Calculations on CHf5O4 (R-3m) with MACE-MPA-0 (machine-learned potential) yield a bulk elastic modulus of 252 GPa.

With PET-OMAD-S (machine-learned potential), we obtain for Cu2Nb3S6Te (Amm2) a bulk elastic modulus of 85 GPa.

In experiments on GeS (alpha-SnS type, Pnma), the bulk modulus is 40.7 GPa. Calculations on rock-salt GeS (Fm-3m) with r²SCAN yield a bulk elastic modulus of 68 GPa.

In the lab, Sn (I4/mmm) shows a bulk modulus of 56.65 GPa (body-centered tetragonal, high-pressure phase, extrapolated to zero pressure, diamond anvil XRD). With DFT-LDA, we obtain for bct Sn (I4/mmm) a bulk elastic modulus of 58 GPa.

With Stillinger-Weber (force field), we obtain for Zn4STe3 (Pmm2) a bulk elastic modulus of 73 GPa.

With GGA-PBE, we obtain for GeLa2 (P6_3/mmc) a bulk elastic modulus of 50 GPa.

With PET-OMAD-S (machine-learned potential), we obtain for TiMoN2 (P63/mmc) a bulk elastic modulus of 300 GPa.

Experiment gives InTe (I4/mcm) a bulk modulus of 28.7 GPa (high-pressure diffraction). With PBE+D3(BJ), we obtain for InTe (P63/mmc) (on the lattice of InSe) a bulk elastic modulus of 58 GPa.

With GGA-PBEsol, we obtain for Be2Cd4SeTe5 (Pmm2) a bulk elastic modulus of 49 GPa.

With GGA-PBEsol, we obtain for L10 PdPt a bulk elastic modulus of 249 GPa.

With MACE-MPA-0 (machine-learned potential), we obtain for Co3Ni2Si10 (C2/m) a bulk elastic modulus of 191 GPa.

Calculations on CdPbAs2 (Aem2) with PET-OMAD-S (machine-learned potential) yield a bulk elastic modulus of 45 GPa.

With GGA-PBE, we obtain for CaPd5 (P6/mmm) a bulk elastic modulus of 116 GPa.

With SevenNet-l3i5+D3(BJ) (machine-learned potential), we obtain for BiSbTe3 (R3m) a bulk elastic modulus of 37 GPa.

Calculations on BiCa3Cl3 (Pm-3m) with PET-OMat-S+D3(BJ) (machine-learned potential) yield a bulk elastic modulus of 32 GPa.

Experimentally, Fe (Fm-3m) has a bulk modulus of 127 GPa (fcc, zero-pressure term of linear pressure fit, synchrotron X-ray diffraction). With GGA-PBE, we obtain for fcc Fe (Fm-3m) (remark: not the ground state) a bulk elastic modulus of 213 GPa.